Computed values

compound, symmetry, system, observed, theory, result
orthorhombic KInSn2, P2_12_12_1, -, -, r²SCAN, density 5.06 g/cc; energy relative to the most stable decomposition products -1 meV atom⁻¹; atomization energy per atom 2.72 eV/atom
orthorhombic FrCuNpTe3, Cmmm, -, -, HSE06, computed min. direct gap 1.28 eV
triclinic ordered PdBr0.5Cl1.5, P1, -, -, r2SCAN+rVV10, volume 23.9 Å³ per atom
cubic Cs2TaCl6, Fm-3m, -, "volume 30.10 Å³/atom (200 K, diffraction)", r2SCAN+rVV10, volume 29.6 Å³ per atom
H2BAsO5, P1, -, -, r2SCAN+rVV10, magnetic moment 0.00 μ_B/atom
SrBe3O4, P-62c, -, -, G₀W₀@r2SCAN, "computed direct–fundamental quasiparticle gap difference (G₀W₀, electron–hole interaction neglected) 0.00 eV"
KHg2TaF6, Fm-3m, -, -, r²SCAN, volume 21.0 Å³ per atom
K2Na2TeO5, C2, -, -, r2SCAN with spin-orbit coupling, r²SCAN spin-splitting energy ΔE at the VBM 1 meV; Rashba spin-orbit coupling strength at the top of the valence band in r2SCAN 0.00 eV Å; CB-edge spin splitting Δc from r2SCAN 0.000 meV; r²SCAN conduction-band-edge Rashba constant 0.03 eV Å; valley splitting at the valence band maximum (r2SCAN) 0.000 meV
Hf3Ta2N4, R-3m, no spin, -, r²SCAN, density 14.42 g/cc; atomization energy per atom 7.55 eV/atom; D(EF) 0.24 per eV per atom
triclinic AgP4I, P-1, -, -, HSE06, computed min. direct gap 1.05 eV
orthorhombic Pb2PtO6, Pmn2_1, -, -, r²SCAN, magnetic moment 0.00 μ_B/atom
tetragonal BiZnO2Cl, P4mm, -, -, r2SCAN+rVV10, density 6.45 g/cc; energy relative to the most stable decomposition products 46 meV atom⁻¹; atomization energy per atom 3.77 eV/atom
trigonal Bi2Sn5Te6Se2, P-3m1, -, -, r2SCAN+rVV10, volume 31.3 Å³ per atom
V2OsBe, Ama2, -, -, r²SCAN, magnetic moment 0.00 μ_B/atom
trigonal silver bismuth diselenide, P-3m1, -, -, HSEsol, formation energy from the elements -0.29 eV/atom
4H-BaCrO3, P63/mmc, -, -, r2SCAN+U, density 6.14 g/cc; energy relative to the most stable decomposition products 64 meV atom⁻¹; D(EF) 0.60 per eV per atom